Computed values

We ran DFT-r2SCAN on WTaGe2Si2 in P4mm, tetragonal and found that its ν_H is 0.169, its longitudinal sound velocity v_l (polycrystalline) is 6.204 km s⁻¹, its transverse elastic wave velocity in the polycrystal is 3.915 km s⁻¹ and its Debye temperature Θ_D from the average sound velocity is 523.2 K.
We ran DFT-PBEsol on zinc-blende beryllium selenide and found that its ν_H is 0.226, its longitudinal sound velocity v_l (polycrystalline) is 5.932 km s⁻¹, its transverse elastic wave velocity in the polycrystal is 3.531 km s⁻¹ and its Debye temperature Θ_D from the average sound velocity is 454.3 K.
We ran DFT-PBEsol on 3C-aluminium nitride and found that its ν_H is 0.253, its longitudinal sound velocity v_l (polycrystalline) is 10.56 km s⁻¹, its transverse elastic wave velocity in the polycrystal is 6.072 km s⁻¹ and its Debye temperature Θ_D from the average sound velocity is 917.3 K. When AlN (P63mc) is measured, the Poisson's ratio is 0.25 (ceramic, hot-pressed) and the longitudinal speed of sound is 10.92 km/s (single crystal, average of measured single-crystal elastic constants). When AlN (hexagonal, P63mc) is measured, the Debye temperature is 950 K (from elastic constants, from polycrystalline elastic constants). When AlN (wurtzite, P63mc) is measured, the transverse speed of sound is 6333 m/s, or 6.333 km/s.
When beryllium telluride (BeTe) in F-43m, cubic is calculated with DFT-PBEsol, the ν_H is 0.224, the longitudinal sound velocity v_l (polycrystalline) is 4.752 km s⁻¹, the transverse elastic wave velocity in the polycrystal is 2.834 km s⁻¹ and the Debye temperature Θ_D from the average sound velocity is 333.1 K.
When B1 caesium fluoride is calculated with PET-OMAD-S (machine-learned potential), the ν_H is 0.313, the longitudinal sound velocity v_l (polycrystalline) is 2.909 km s⁻¹, the transverse elastic wave velocity in the polycrystal is 1.519 km s⁻¹ and the Debye temperature Θ_D from the average sound velocity is 170.2 K. Experimentally, it has a Poisson's ratio of 0.323 (NaCl structure, polycrystal, 298 K, Voigt-Reuss-Hill average of single-crystal constants, from single-crystal elastic constants) and a Debye temperature of 245 K.
We ran DFT-PBEsol on CsAu in Pm-3m (at 4.5 GPa) and found that its ν_H is 0.362.
We ran DFT-PBEsol on cubic BaF2 in Fm-3m and found that its ν_H is 0.317, its longitudinal sound velocity v_l (polycrystalline) is 4.386 km s⁻¹, its transverse elastic wave velocity in the polycrystal is 2.271 km s⁻¹ and its Debye temperature Θ_D from the average sound velocity is 282.6 K. As measured, it has a Poisson's ratio of 0.31 (cubic, polycrystal, 293 K), a longitudinal speed of sound of 4.342 km/s (fluorite, 298 K, Hill average, pulse superposition), a transverse speed of sound of 2.284 km/s (fluorite, 298 K, Hill average, pulse superposition) and a Debye temperature of 283 K (cubic).
When K2Te in Fm-3m (at 4.5 GPa) is calculated with DFT-PBEsol, the ν_H is 0.430, the longitudinal sound velocity v_l (polycrystalline) is 3.513 km s⁻¹, the transverse elastic wave velocity in the polycrystal is 1.234 km s⁻¹ and the Debye temperature Θ_D from the average sound velocity is 126.5 K.
We ran DFT (LDA) on zinc telluride (ZnTe) and found that its ν_H is 0.296, its longitudinal sound velocity v_l (polycrystalline) is 3.915 km s⁻¹, its transverse elastic wave velocity in the polycrystal is 2.109 km s⁻¹ and its Debye temperature Θ_D from the average sound velocity is 233.3 K. Measurements on ZnTe (F-43m) find a Poisson's ratio of 0.3, a longitudinal speed of sound of 3.8 km/s (298 K) and a Debye temperature of 223 K (zincblende, from elastic constants, low-temperature limit).
When rock-salt strontium monosulfide (pressure: 2 GPa) is calculated with DFT-PBEsol, the ν_H is 0.250, the longitudinal sound velocity v_l (polycrystalline) is 5.369 km s⁻¹, the transverse elastic wave velocity in the polycrystal is 3.098 km s⁻¹ and the Debye temperature Θ_D from the average sound velocity is 346.7 K.
When rock-salt lithium bromide in Fm-3m, cubic is calculated with DFT (LDA), the ν_H is 0.231, the longitudinal sound velocity v_l (polycrystalline) is 4.039 km s⁻¹, the transverse elastic wave velocity in the polycrystal is 2.390 km s⁻¹ and the Debye temperature Θ_D from the average sound velocity is 296.9 K. Measurements on it find a Poisson's ratio of 0.256 (298 K, isotropic value quoted from compiled elastic data), a longitudinal speed of sound of 3.62 km/s (at 298 K), a transverse speed of sound of 2.059 km/s (rock salt, 300 K, Hill average of single-crystal elastic constants, ultrasonic pulse) and a Debye temperature of 267 K (NaCl type, 298 K, diffraction, X-ray Debye-Waller factors).
When B1 lutetium(III) nitride is calculated with DFT-PBEsol, the ν_H is 0.176, the longitudinal sound velocity v_l (polycrystalline) is 5.689 km s⁻¹, the transverse elastic wave velocity in the polycrystal is 3.567 km s⁻¹ and the Debye temperature Θ_D from the average sound velocity is 496.6 K.
When CsCaH3 in Pm-3m is calculated with DFT-PBE, the ν_H is 0.177, the longitudinal sound velocity v_l (polycrystalline) is 4.077 km s⁻¹, the transverse elastic wave velocity in the polycrystal is 2.553 km s⁻¹ and the Debye temperature Θ_D from the average sound velocity is 309.7 K.
When rock-salt barium monoselenide in Fm-3m, cubic is calculated with DFT-PBEsol, the ν_H is 0.263, the longitudinal sound velocity v_l (polycrystalline) is 3.731 km s⁻¹, the transverse elastic wave velocity in the polycrystal is 2.117 km s⁻¹ and the Debye temperature Θ_D from the average sound velocity is 213.7 K.
When zinc-blende ZnS in F-43m is calculated with DFT (LDA), the ν_H is 0.315, the longitudinal sound velocity v_l (polycrystalline) is 5.602 km s⁻¹, the transverse elastic wave velocity in the polycrystal is 2.912 km s⁻¹ and the Debye temperature Θ_D from the average sound velocity is 366.6 K. Experiment gives it a Poisson's ratio of 0.31 (sphalerite, isotropic polycrystal average), a longitudinal speed of sound of 5.36 km/s (sphalerite), a transverse speed of sound of 2.78 km/s (from the shear modulus and density) and a Debye temperature of 315 K (zincblende).
We ran vdW-DF-C09 on antifluorite dipotassium selenide and found that its ν_H is 0.311, its longitudinal sound velocity v_l (polycrystalline) is 3.542 km s⁻¹, its transverse elastic wave velocity in the polycrystal is 1.855 km s⁻¹ and its Debye temperature Θ_D from the average sound velocity is 186.3 K.
When NaCl-type strontium monoselenide (pressure: 8 GPa) is calculated with DFT-PBEsol, the ν_H is 0.294, the longitudinal sound velocity v_l (polycrystalline) is 4.898 km s⁻¹, the transverse elastic wave velocity in the polycrystal is 2.645 km s⁻¹ and the Debye temperature Θ_D from the average sound velocity is 296.7 K.
We ran DFT-PBEsol on B1 caesium iodide and found that its ν_H is 0.306, its longitudinal sound velocity v_l (polycrystalline) is 2.041 km s⁻¹, its transverse elastic wave velocity in the polycrystal is 1.078 km s⁻¹ and its Debye temperature Θ_D from the average sound velocity is 93.82 K. Experimentally, CsI (CsCl structure, Pm-3m) has a Debye temperature of 128 K (calorimetric, near 0 K, low-temperature specific heat). Experimentally, CsI (CsCl type, Pm-3m) has a Poisson's ratio of 0.255 (286 K, Hill average of single-crystal elastic constants, ultrasonic pulse), a longitudinal speed of sound of 2.225 km/s (286 K, Hill average of single-crystal elastic constants, ultrasonic pulse) and a transverse speed of sound of 1.276 km/s (286 K, Hill average from single-crystal constants, ultrasonic pulse).
We ran PET-OMAD-S (machine-learned potential) on rock-salt HfC in Fm-3m and found that its ν_H is 0.215, its longitudinal sound velocity v_l (polycrystalline) is 5.841 km s⁻¹, its transverse elastic wave velocity in the polycrystal is 3.520 km s⁻¹ and its Debye temperature Θ_D from the average sound velocity is 502.8 K. In the lab, it shows a Poisson's ratio of 0.166 (NaCl type, 298 K, sample density 11.94 g/cm3, not fully dense) and a Debye temperature of 461 K (NaCl type, 298 K, diffraction, X-ray Debye-Waller factors).
When L12 YIn3 is calculated with DFT-PBEsol, the ν_H is 0.291, the longitudinal sound velocity v_l (polycrystalline) is 3.697 km s⁻¹, the transverse elastic wave velocity in the polycrystal is 2.007 km s⁻¹ and the Debye temperature Θ_D from the average sound velocity is 231.7 K.
When B1 potassium hydride is calculated with DFT-PBEsol, the ν_H is 0.199, the longitudinal sound velocity v_l (polycrystalline) is 4.427 km s⁻¹, the transverse elastic wave velocity in the polycrystal is 2.713 km s⁻¹ and the Debye temperature Θ_D from the average sound velocity is 318.2 K.
When scandium monoarsenide (ScAs) in Fm-3m, cubic (lattice fixed to that of ScS) is calculated with DFT-PBEsol, the ν_H is 0.298, the longitudinal sound velocity v_l (polycrystalline) is 6.702 km s⁻¹, the transverse elastic wave velocity in the polycrystal is 3.592 km s⁻¹ and the Debye temperature Θ_D from the average sound velocity is 463.6 K.
We ran DFT (LDA) on caesium bromide (CsBr) in Pm-3m, cubic (lattice fixed to that of CsCl) and found that its ν_H is 0.290, its longitudinal sound velocity v_l (polycrystalline) is 3.391 km s⁻¹, its transverse elastic wave velocity in the polycrystal is 1.844 km s⁻¹ and its Debye temperature Θ_D from the average sound velocity is 194.2 K. Experimentally, unstrained CsBr (CsCl structure, Pm-3m) has a Poisson's ratio of 0.266 (polycrystal, 298 K, Voigt-Reuss-Hill average of single-crystal constants, from single-crystal elastic constants), a longitudinal speed of sound of 2.464 km/s (polycrystal, derived from elastic constants and density, VRH average), a transverse speed of sound of 1.393 km/s (polycrystal, derived from elastic constants and density, VRH average) and a Debye temperature of 123 K (298 K, from Debye-Waller factors, X-ray/neutron diffraction or Mossbauer).
When antiperovskite Ca3NSb (uniaxial [001] strain of +1.6%) is calculated with DFT-PBEsol, the ν_H is 0.163, the longitudinal sound velocity v_l (polycrystalline) is 5.830 km s⁻¹, the transverse elastic wave velocity in the polycrystal is 3.701 km s⁻¹ and the Debye temperature Θ_D from the average sound velocity is 429.8 K.